GaAlBN3 (P3m1) (at 10 GPa) was studied in PET-MAD-S 1.6 (machine-learned potential) (remark: without LO-TO splitting), where its maximum zone-center phonon frequency (no LO-TO splitting) equals 1152 cm^-1.
Within LDA, orthorhombic PtPd3Ni2Si3 (Amm2) (+1% uniaxial strain parallel to [100]) is found to have an atomic volume of 12.7 Å³ per atom.
rhombohedral Sr2N (R-3m) (+1.6% uniaxial strain parallel to [0001]) was studied in WC, where its theoretical VBM–CBM gap equals 0.00 eV.
Within WC, Li6NSb (P-6m2) is found to have a density of states within about 0.2 eV of the Fermi energy of 0.033 states/eV per atom.
Within MACE-MPA-0 (machine-learned potential), Ni4N (P-43m) is found to have a lowest Γ-point phonon frequency excluding acoustic modes (imaginary reported as negative) of 115.7 cm^-1.
Within r²SCAN, ZrHfO4 (P21/m) (at 6 GPa) is found to have an atomic volume of 10.8 Å³ per atom.
cubic In (I-43d) (ε_biax = -3% in the (001) plane) was studied in LDA, where its atomic volume equals 24.7 Å³ per atom. Experiment gives unstrained In (I4/mmm) a volume of 26.02 Å³/atom (diffraction).
Within RPBE, orthorhombic ScTaNb2Mn2 (Imm2) (under biaxial strain of -3% in the (001) plane, other dimensions fixed) is found to have a density of states within about 0.2 eV of the Fermi energy of 0.686 states/eV per atom.